Calculated properties

rock-salt BaS | DFT (r2SCAN) | length of lattice vector a: 6.422 Å | calculated density: 4.249 g/cm^3 | mean nearest-neighbour (NN) spacing: 3.211 Å | shortest Ba–X distance (X in the first shell): 3.211 Å | first-shell Ba bond distance (max.): 3.211 Å [expt.: a = 6.389 Å (experiment), density 4.2 g/cm³ (298 K)]
rock-salt FRb (space group No. 225) | DFT (PBEsol) | length of lattice vector a: 5.609 Å | calculated density: 3.931 g/cm^3 | mean nearest-neighbour (NN) spacing: 2.805 Å | shortest F–X distance (X in the first shell): 2.805 Å | first-shell F bond distance (max.): 2.805 Å [expt.: a = 5.63 Å (NaCl structure, x-ray diffraction), density 3.74 g/cm³ (rock-salt)]
Ba (space group No. 229) | DFT (PBEsol) | length of lattice vector a: 4.878 Å | calculated density: 3.929 g/cm^3 | mean nearest-neighbour (NN) spacing: 4.225 Å | shortest Ba–X distance (X in the first shell): 4.225 Å | first-shell Ba bond distance (max.): 4.225 Å [expt.: a = 5.02 Å (bcc, 298 K), density 3.59 g/cm³ (bcc, 293 K, X-ray diffraction)]
NiSi3P4 (space group I-42m), -1% biaxial strain in the (001) plane | DFT (PBEsol) | length of lattice vector a: 5.111 Å | lattice constant c: 10.45 Å | calculated density: 3.245 g/cm^3 | mean nearest-neighbour (NN) spacing: 2.184 Å | shortest P–X distance (X in the first shell): 2.136 Å | first-shell P bond distance (max.): 2.271 Å [expt.: unstrained NiSi3P4 (tetragonal famatinite type, I-42m): a = 5.155, c = 10.345 Å (300 K, powder XRD)]
rutile SnO2 (space group P42/mnm), -2.4% biaxial strain in the (001) plane | DFT (PBEsol) | length of lattice vector a: 4.661 Å | lattice constant c: 3.282 Å | calculated density: 7.022 g/cm^3 | mean nearest-neighbour (NN) spacing: 2.024 Å | shortest O–X distance (X in the first shell): 2.024 Å | first-shell O bond distance (max.): 2.076 Å [expt.: unstrained SnO2 (tetragonal, P42/mnm): a = 4.738, c = 3.187 Å, density 6.9 g/cm³]
In2AlN3 (indium aluminum nitride) (space group No. 119), under uniaxial strain of +1.2% in the [001] direction | DFT (PBEsol) | length of lattice vector a: 3.356 Å | lattice constant c: 14.57 Å | calculated density: 6.046 g/cm^3 | mean nearest-neighbour (NN) spacing: 2.038 Å | shortest N–X distance (X in the first shell): 1.936 Å | first-shell N bond distance (max.): 2.152 Å
B6O (space group R-3m), -1% biaxial strain in the (0001) plane | DFT (PBEsol) | length of lattice vector a: 5.317 Å | lattice constant c: 12.29 Å | calculated density: 2.678 g/cm^3 | mean nearest-neighbour (NN) spacing: 1.565 Å | shortest O–X distance (X in the first shell): 1.473 Å | first-shell O bond distance (max.): 1.473 Å [expt.: unstrained B6O (R-3m): a = 5.367, c = 12.325 Å, density 2.601 g/cm³]
alpha-GeTe (space group No. 160), biaxially strained by -1.2% in the (0001) plane | DFT (r2SCAN) | length of lattice vector a: 4.137 Å | lattice constant c: 11.18 Å | calculated density: 6.022 g/cm^3 | mean nearest-neighbour (NN) spacing: 2.799 Å | shortest Te–X distance (X in the first shell): 2.799 Å | first-shell Te bond distance (max.): 3.293 Å [expt.: unstrained GeTe (R3m): a = 4.173, c = 10.691 Å (300 K, diffraction); unstrained GeTe (rhombohedral, R3m): density 6.19 g/cm³]
hcp Mg (space group P63/mmc) | DFT (PBEsol) | length of lattice vector a: 3.189 Å | lattice constant c: 5.109 Å | calculated density: 1.794 g/cm^3 | mean nearest-neighbour (NN) spacing: 3.149 Å | shortest Mg–X distance (X in the first shell): 3.149 Å | first-shell Mg bond distance (max.): 3.189 Å [expt.: a = 3.209, c = 5.209 Å (hcp), density 1.74 g/cm³ (cast)]
ordered Ga0.5Al0.5Sb (space group No. 115) | DFT (r2SCAN) | length of lattice vector a: 4.360 Å | lattice constant c: 6.148 Å | calculated density: 4.834 g/cm^3 | mean nearest-neighbour (NN) spacing: 2.665 Å | shortest Ga–X distance (X in the first shell): 2.663 Å | first-shell Ga bond distance (max.): 2.663 Å
ordered Si0.5Ge0.25Sn0.25 (space group No. 42), under uniaxial strain of -1% in the [010] direction | DFT (r2SCAN) | length of lattice vector a: 4.056 Å | unit cell dimension b: 9.610 Å | lattice constant c: 10.37 Å | calculated density: 4.067 g/cm^3 | mean nearest-neighbour (NN) spacing: 2.445 Å | shortest Si–X distance (X in the first shell): 2.384 Å
BeHgS2 (beryllium mercury sulfide) (space group No. 160), under uniaxial strain of +3.6% in the [0001] direction | DFT (PBEsol) | length of lattice vector a: 3.678 Å | lattice constant c: 19.86 Å | calculated density: 5.858 g/cm^3 | mean nearest-neighbour (NN) spacing: 2.213 Å | shortest Be–X distance (X in the first shell): 2.071 Å | first-shell Be bond distance (max.): 2.227 Å
B1 CZr, at p = 3 GPa | DFT (PBEsol) | length of lattice vector a: 4.652 Å | calculated density: 6.810 g/cm^3 | mean nearest-neighbour (NN) spacing: 2.326 Å | shortest C–X distance (X in the first shell): 2.326 Å | first-shell C bond distance (max.): 2.326 Å | volume change: -1.229 % [expt.: CZr (cubic, Fm-3m) at ambient pressure: density 6.56 g/cm³ (theoretical); CZr (fcc, Fm-3m) at ambient pressure: a = 4.68 Å (pyrolytic deposit)]
InAlPAs (space group P3m1) | DFT (PBEsol) | length of lattice vector a: 4.076 Å | lattice constant c: 6.692 Å | calculated density: 4.272 g/cm^3 | mean nearest-neighbour (NN) spacing: 2.434 Å | shortest Al–X distance (X in the first shell): 2.367 Å | first-shell Al bond distance (max.): 2.481 Å
beta-brass (CuZn) (space group No. 221), biaxially strained by +1% in the (111) plane | DFT (PBEsol) | length of lattice vector a: 2.922 Å | calculated density: 8.583 g/cm^3 | mean nearest-neighbour (NN) spacing: 2.503 Å | shortest Cu–X distance (X in the first shell): 2.503 Å | first-shell Cu bond distance (max.): 2.539 Å | out-of-plane strain ε_⊥ for the (111) orientation: -0.613 % [expt.: unstrained CuZn (zhanghengite, Pm-3m): density 8.32 g/cm³ (calculated from X-ray cell); unstrained CuZn (β-brass, CsCl type, Pm-3m): a = 2.94 Å (298 K)]
4H hexagonal Ag, at p = 7.5 GPa | DFT (PBEsol) | length of lattice vector a: 2.818 Å | lattice constant c: 9.187 Å | calculated density: 11.34 g/cm^3 | mean nearest-neighbour (NN) spacing: 2.815 Å | shortest Ag–X distance (X in the first shell): 2.815 Å | first-shell Ag bond distance (max.): 2.818 Å [expt.: Ag (P63/mmc) at ambient pressure: a = 2.886, c = 10 Å (diffraction); Ag (cubic close-packed, Fm-3m) at ambient pressure: density 10.5 g/cm³]
ScAl2N3 (scandium aluminum nitride) (space group No. 119), under uniaxial strain of -1.5% in the [110] direction | DFT (PBEsol) | length of lattice vector a: 3.187 Å | lattice constant c: 13.74 Å | calculated density: 3.355 g/cm^3 | mean nearest-neighbour (NN) spacing: 1.940 Å | shortest Al–X distance (X in the first shell): 1.915 Å | first-shell Al bond distance (max.): 1.918 Å
KF (potassium fluoride) (space group No. 225) | DFT (PBEsol) | length of lattice vector a: 5.293 Å | calculated density: 2.603 g/cm^3 | mean nearest-neighbour (NN) spacing: 2.646 Å | average nearest-neighbor distance around K (CN = 6): 2.646 Å [expt.: a = 5.35 Å (experimental value quoted from Bührer), density 2.524 g/cm³ (carobbiite, calculated from X-ray cell)]
ordered Mg0.5Cd0.5S (space group No. 115), biaxially strained by +3% in the (001) plane | DFT (PBEsol) | length of lattice vector a: 4.195 Å | lattice constant c: 5.419 Å | calculated density: 3.497 g/cm^3 | mean nearest-neighbour (NN) spacing: 2.478 Å | shortest S–X distance (X in the first shell): 2.459 Å | first-shell S bond distance (max.): 2.537 Å
WC-type NbN (space group P-6m2), at 1.5 GPa | DFT (PBEsol) | length of lattice vector a: 2.930 Å | lattice constant c: 2.853 Å | calculated density: 8.368 g/cm^3 | mean nearest-neighbour (NN) spacing: 2.213 Å | shortest Nb–X distance (X in the first shell): 2.213 Å | first-shell Nb bond distance (max.): 2.213 Å [expt.: NbN (WC type, P-6m2) at ambient pressure: a = 2.95 Å (Nb-rich limit of homogeneity range); NbN (phase not stated) at ambient pressure: density 8.4 g/cm³ (298 K)]
InGaAlP3 (space group P3m1), +1.6% uniaxial strain along [0001] | DFT (PBEsol) | length of lattice vector a: 3.938 Å | lattice constant c: 9.879 Å | calculated density: 3.810 g/cm^3 | mean nearest-neighbour (NN) spacing: 2.401 Å | shortest Ga–X distance (X in the first shell): 2.384 Å | first-shell Ga bond distance (max.): 2.403 Å
WRu2Al intermetallic (space group No. 225) | DFT (PBEsol) | length of lattice vector a: 6.071 Å | calculated density: 12.26 g/cm^3 | mean nearest-neighbour (NN) spacing: 2.629 Å
rock-salt FLi | DFT (PBEsol) | length of lattice vector a: 4.003 Å | calculated density: 2.686 g/cm^3 | mean nearest-neighbour (NN) spacing: 2.002 Å | average nearest-neighbor distance around F (CN = 6): 2.002 Å [expt.: a = 4.026 Å (cubic, 298 K, asymmetric X-ray film method), density 2.635 g/cm³ (cubic, 293 K)]
NiCu intermetallic (space group No. 141) | DFT (PBEsol) | length of lattice vector a: 3.518 Å | lattice constant c: 6.965 Å | calculated density: 9.419 g/cm^3 | mean nearest-neighbour (NN) spacing: 2.475 Å